{"formula": "tetragonal Au2Ir2Cr3", "sg": "P4/mmm", "xc": "r²SCAN", "highest magnetic moment on any atom [Bohr magnetons]": 3.08, "net magnetization [T]": 0.00, "abs((N_↑ − N_↓)/(N_↑ + N_↓)) at E_F [%]": 0.00, "magnetic energy difference ΔE = E_other − E_FM (lowest-energy other order) [meV per magnetic atom]": -245}
{"formula": "orthorhombic Nb2Ca3S7", "sg": "Cmc21", "xc": "r²SCAN+rVV10", "highest magnetic moment on any atom [Bohr magnetons]": 0.50, "net magnetization [T]": 0.00, "magnetic energy difference ΔE = E_other − E_FM (lowest-energy other order) [meV per magnetic atom]": -18}
{"formula": "Fe3Te4", "sg": "R-3", "xc": "r²SCAN", "remark": "the magnetic order is undecided", "highest magnetic moment on any atom [Bohr magnetons]": 2.67, "net magnetization [T]": 0.51, "abs((N_↑ − N_↓)/(N_↑ + N_↓)) at E_F [%]": 46, "magnetic energy difference ΔE = E_other − E_FM (lowest-energy other order) [meV per magnetic atom]": 3}
{"formula": "tetragonal NiCo2Fe", "sg": "P4/mmm", "xc": "r²SCAN", "highest magnetic moment on any atom [Bohr magnetons]": 2.98, "net magnetization [T]": 1.88, "abs((N_↑ − N_↓)/(N_↑ + N_↓)) at E_F [%]": 64, "magnetic energy difference ΔE = E_other − E_FM (lowest-energy other order) [meV per magnetic atom]": 163}
{"formula": "orthorhombic Co2Cu2Te5Se", "sg": "Pmmn", "xc": "r²SCAN", "remark": "the magnetic order is undecided", "highest magnetic moment on any atom [Bohr magnetons]": 0.59, "net magnetization [T]": 0.03, "abs((N_↑ − N_↓)/(N_↑ + N_↓)) at E_F [%]": 35, "magnetic energy difference ΔE = E_other − E_FM (lowest-energy other order) [meV per magnetic atom]": 2}
{"formula": "Li14MnO8H", "sg": "Cm", "xc": "r²SCAN", "highest magnetic moment on any atom [Bohr magnetons]": 3.84, "net magnetization [T]": 0.00, "magnetic energy difference ΔE = E_other − E_FM (lowest-energy other order) [meV per magnetic atom]": -5}
{"formula": "rhombohedral MoV3Ta3Se14", "sg": "R3", "xc": "r²SCAN+D4", "remark": "the magnetic order is undecided", "highest magnetic moment on any atom [Bohr magnetons]": 1.33, "net magnetization [T]": 0.15, "magnetic energy difference ΔE = E_other − E_FM (lowest-energy other order) [meV per magnetic atom]": -1}
{"formula": "monoclinic TcCd8Hg3Te8Se4", "sg": "Cm", "xc": "r²SCAN+rVV10", "remark": "the magnetic order is undecided", "highest magnetic moment on any atom [Bohr magnetons]": 3.30, "net magnetization [T]": 0.00, "magnetic energy difference ΔE = E_other − E_FM (lowest-energy other order) [meV per magnetic atom]": -13}
{"formula": "orthorhombic VInO3", "sg": "Pnma", "xc": "r²SCAN+U", "remark": "the magnetic order is undecided", "highest magnetic moment on any atom [Bohr magnetons]": 1.53, "net magnetization [T]": 0.00, "magnetic energy difference ΔE = E_other − E_FM (lowest-energy other order) [meV per magnetic atom]": -1}
{"formula": "tetragonal V2Na2As2O", "sg": "I4/mmm", "xc": "r²SCAN", "highest magnetic moment on any atom [Bohr magnetons]": 1.45, "net magnetization [T]": 0.00, "abs((N_↑ − N_↓)/(N_↑ + N_↓)) at E_F [%]": 0.00, "magnetic energy difference ΔE = E_other − E_FM (lowest-energy other order) [meV per magnetic atom]": -14}
{"formula": "orthorhombic Ta2MnCu3K6Se4S8", "sg": "Fddd", "xc": "r²SCANh", "highest magnetic moment on any atom [Bohr magnetons]": 2.96, "net magnetization [T]": 0.00, "magnetic energy difference ΔE = E_other − E_FM (lowest-energy other order) [meV per magnetic atom]": -11}
{"formula": "trigonal Zr3NiTe6", "sg": "P-31m", "xc": "r²SCAN", "highest magnetic moment on any atom [Bohr magnetons]": 0.76, "net magnetization [T]": 0.03, "abs((N_↑ − N_↓)/(N_↑ + N_↓)) at E_F [%]": 36, "magnetic energy difference ΔE = E_other − E_FM (lowest-energy other order) [meV per magnetic atom]": 9}
{"formula": "monoclinic VCrO5", "sg": "P21/m", "xc": "r²SCAN+U+rVV10", "highest magnetic moment on any atom [Bohr magnetons]": 0.78, "net magnetization [T]": 0.00, "magnetic energy difference ΔE = E_other − E_FM (lowest-energy other order) [meV per magnetic atom]": -37}
{"formula": "monoclinic LaBi6RuO32N8", "sg": "Cm", "xc": "r²SCAN+rVV10", "highest magnetic moment on any atom [Bohr magnetons]": 3.16, "net magnetization [T]": 0.00, "magnetic energy difference ΔE = E_other − E_FM (lowest-energy other order) [meV per magnetic atom]": -1}
{"formula": "monoclinic IrLiO3", "sg": "C2/m", "xc": "r²SCAN", "highest magnetic moment on any atom [Bohr magnetons]": 0.75, "net magnetization [T]": 0.00, "magnetic energy difference ΔE = E_other − E_FM (lowest-energy other order) [meV per magnetic atom]": -25}
{"formula": "trigonal Bi2Gd8O15", "sg": "P-3m1", "xc": "r²SCAN", "highest magnetic moment on any atom [Bohr magnetons]": 6.84, "net magnetization [T]": 0.00, "magnetic energy difference ΔE = E_other − E_FM (lowest-energy other order) [meV per magnetic atom]": -5}
{"formula": "orthorhombic GeWO4", "sg": "Cmmm", "xc": "HSE", "highest magnetic moment on any atom [Bohr magnetons]": 0.65, "net magnetization [T]": 0.00}
{"formula": "monoclinic Ta17TiMnLi17O36", "sg": "Cm", "xc": "r²SCAN", "remark": "the magnetic order is undecided", "highest magnetic moment on any atom [Bohr magnetons]": 4.08, "net magnetization [T]": 0.09, "magnetic energy difference ΔE = E_other − E_FM (lowest-energy other order) [meV per magnetic atom]": 0.0}
{"formula": "tetragonal Ru2MnV4Ti", "sg": "P4/mmm", "xc": "r²SCAN", "remark": "the magnetic order is undecided", "highest magnetic moment on any atom [Bohr magnetons]": 2.48, "net magnetization [T]": 0.00, "abs((N_↑ − N_↓)/(N_↑ + N_↓)) at E_F [%]": 0.00}
{"formula": "Co2Zn", "sg": "Cmcm", "xc": "r²SCAN", "highest magnetic moment on any atom [Bohr magnetons]": 1.86, "net magnetization [T]": 1.17, "abs((N_↑ − N_↓)/(N_↑ + N_↓)) at E_F [%]": 67, "magnetic energy difference ΔE = E_other − E_FM (lowest-energy other order) [meV per magnetic atom]": 64}
{"formula": "Al7CrTa16O48", "sg": "Cmmm", "xc": "r²SCAN", "highest magnetic moment on any atom [Bohr magnetons]": 2.48, "net magnetization [T]": 0.08, "magnetic energy difference ΔE = E_other − E_FM (lowest-energy other order) [meV per magnetic atom]": 4}
{"formula": "orthorhombic Fe14Si4Te5", "sg": "Cmmm", "xc": "r²SCAN", "highest magnetic moment on any atom [Bohr magnetons]": 2.79, "net magnetization [T]": 0.00, "abs((N_↑ − N_↓)/(N_↑ + N_↓)) at E_F [%]": 0.00, "magnetic energy difference ΔE = E_other − E_FM (lowest-energy other order) [meV per magnetic atom]": -50}
{"formula": "orthorhombic MoVO5", "sg": "Pnma", "xc": "r²SCAN", "highest magnetic moment on any atom [Bohr magnetons]": 0.43, "net magnetization [T]": 0.00, "magnetic energy difference ΔE = E_other − E_FM (lowest-energy other order) [meV per magnetic atom]": -50, "expt.": "MoVO5 (P4/n): ordered moment 0.41 μB (for V, 2 K, neutron powder diffraction)"}
{"formula": "hexagonal Ir2Co", "sg": "P-6m2", "xc": "r²SCAN", "highest magnetic moment on any atom [Bohr magnetons]": 2.14, "net magnetization [T]": 0.00, "abs((N_↑ − N_↓)/(N_↑ + N_↓)) at E_F [%]": 0.00, "magnetic energy difference ΔE = E_other − E_FM (lowest-energy other order) [meV per magnetic atom]": -11}